When ordered Nb₀.₃Ta₀.₇ (C2/m, #12) is calculated with r2SCAN, the volume is 18.1 Å³ per atom.
We ran HSE06 on Sc₅Ag₄Al (P4/mmm, #123) and found that its volume is 20.1 Å³ per atom.
When AuAsS₄ (C2/c, #15) is calculated with SevenNet-l3i5 (machine-learned potential), the volume is 25.8 Å³ per atom.
We ran PET-OMAD-S (machine-learned potential) on Ir₇Hg (Fm3̄m, #225) and found that its volume is 14.7 Å³ per atom.
We ran HSE06+D3(BJ) on VMoS₄ (C2/m, #12) and found that its volume is 15.9 Å³ per atom.
We ran PBEsol on Bi2TeO6 (Cmce) (-1% uniaxial strain along [010]) and found that its volume is 13.3 Å³ per atom.
When Pb₂SnNb₃O₉ (Cmmm, #65) is calculated with PBEsol, the volume is 13.1 Å³ per atom.
We ran PBEsol on Mn₄CuPdNi₂ (Cmmm, #65) (at 10 GPa) and found that its volume is 10.8 Å³ per atom.
We ran r2SCAN on Ni₄PtAl₅ (P4/mmm, #123) and found that its volume is 12.3 Å³ per atom.
When C2H6O6 (P21/c) at ambient pressure is measured, the volume is 8.74 Å³/atom (100 K, diffraction). When C₂H₆O₆ (P2₁/c, #14) (at 6 GPa) is calculated with HSE06+D3, the volume is 7.0 Å³ per atom.
We ran PBEsol on Ba₂IrAu (R3m, #160) and found that its volume is 37.1 Å³ per atom.
When UAg₂Si₂ (I4/mmm, #139) is calculated with MACE-MPA-0 (machine-learned potential), the volume is 18.5 Å³ per atom.
We ran BEEF-vdW on Li₇Ni₂ (P3̄1m, #162) and found that its volume is 14.5 Å³ per atom.
When Pd₂CuGe (Pmmn, #59) is calculated with PBEsol, the volume is 13.7 Å³ per atom.
When zinc-blende IrN is calculated with rMS-RPBEl, the volume is 12.3 Å³ per atom.
We ran PBEsol on Fe₆GeO₈ (Fm3̄m, #225) (at 6 GPa) and found that its volume is 11.4 Å³ per atom.
We ran AM05 on Zr₂PtCo₃Si₄ (P4̄m2, #115) and found that its volume is 13.7 Å³ per atom.
We ran mBEEF on LiZrPdTl (P4̄3m, #215) and found that its volume is 17.6 Å³ per atom.
We ran vdW-DF3-opt1 on Nb₂VCr (P4/mmm, #123) and found that its volume is 14.9 Å³ per atom.
Experiment gives C6H4N2O4 (P21/c) at ambient pressure a volume of 10.42 Å³/atom (diffraction). We ran HSE06+D3 on C₆H₄N₂O₄ (P2₁/c, #14) (at 1.5 GPa) and found that its volume is 9.6 Å³ per atom.
We ran BEEF-vdW on LaRhGa (P6̄2m, #189) and found that its volume is 21.5 Å³ per atom.
We ran PBEsol on MnCo₅Ga₂ (I4/mmm, #139) (-2% biaxial strain in the (110) plane) and found that its volume is 11.2 Å³ per atom.
We ran r2SCAN on ordered Cd₀.₄Mg₀.₆Te (I4̄m2, #119) and found that its volume is 34.3 Å³ per atom.
When MnAl₂Ge (Cmcm, #63) (spins ferromagnetic) is calculated with PBEsol, the volume is 14.3 Å³ per atom.
When Cu₂MoCl₆ (R3̄, #148) (+0.75% biaxial strain in the (0001) plane) is calculated with r²SCAN+D3(BJ), the volume is 21.7 Å³ per atom.
When CdZn₃S₂Te₂ (R3m, #160) is calculated with PET-MAD-S 1.6 (machine-learned potential), the volume is 25.3 Å³ per atom.
We ran rev-vdW-DF2 on TaSn₂PtTe₈ (P3m1, #156) and found that its volume is 28.8 Å³ per atom.
In experiments on unstrained CeIr3 (R-3m), the volume is 17.65 Å³/atom (diffraction). We ran r2SCAN on CeIr₃ (R3̄m, #166) (-0.8% uniaxial strain along [11-20]) and found that its volume is 17.8 Å³ per atom.
When NbVBr₆ (Fm3̄m, #225) (at 3 GPa) is calculated with r2SCAN, the volume is 32.3 Å³ per atom.
When ScRu₂BP (Cmcm, #63) is calculated with HSE06, the volume is 13.9 Å³ per atom.
We ran vdW-DF2 on V₂Ir₃Zn (P4/mmm, #123) and found that its volume is 15.1 Å³ per atom.
When Nb₃MoN₄ (P6̄m2, #187) (+0.5% biaxial strain in the (0001) plane) is calculated with r2SCAN, the volume is 10.6 Å³ per atom.